DFT results

GGA-PBE run on HfNi, (010)-oriented slab, around 15 Å in thickness finished: workfunction = 3.94 eV
GGA-PBE run on trigonal AuCuSn2 in P-3m1, (11-20) surface plane, 8.6 Å slab finished: workfunction = 4.43 eV
PW91 run on trigonal HfWC in P3m1, (11-20) surface plane, 6.2 Å slab finished: workfunction = 3.01 eV
r²SCAN run on AuCu3-type ScIn3 in Pm-3m, (111) surface, 12.9 Å film finished: workfunction = 4.11 eV
LDA run on monoclinic PdNiSi2 in P21/m, (010) surface plane, 6.7 Å slab finished: workfunction = 4.92 eV
GGA-PBE run on ordered Hf0.5Ti0.5Te2, two-dimensional (2D) nanosheet finished: workfunction = 4.84 eV
LDA run on orthorhombic W3GeSi5 in Fmm2, (010) surface plane, 20.5 Å slab finished: workfunction = 4.46 eV
PBE+D3(BJ) run on tetragonal Ga2AlAsSb2 in I-4m2, (100) surface plane, 8.0 Å slab finished: workfunction = 4.40 eV
GGA-PBE run on fcc Cu, (111) surface plane, 8.3 Å slab finished: workfunction = 4.77 eV [measured: work function = 4.94 eV (fcc, (111) face, photoemission spectral width with He I)]
GGA-PBE run on L12 PdPt3, (111) surface plane, 6.9 Å slab finished: workfunction = 5.59 eV
GGA-PBE run on TiSSe, point defect Bi_Se in a sheet, 1 of 12 replaced (remark: doubtful) finished: workfunction = 5.04 eV
LDA run on orthorhombic YAlGe in Cmcm, (100) surface plane, 8.1 Å slab finished: workfunction = 3.74 eV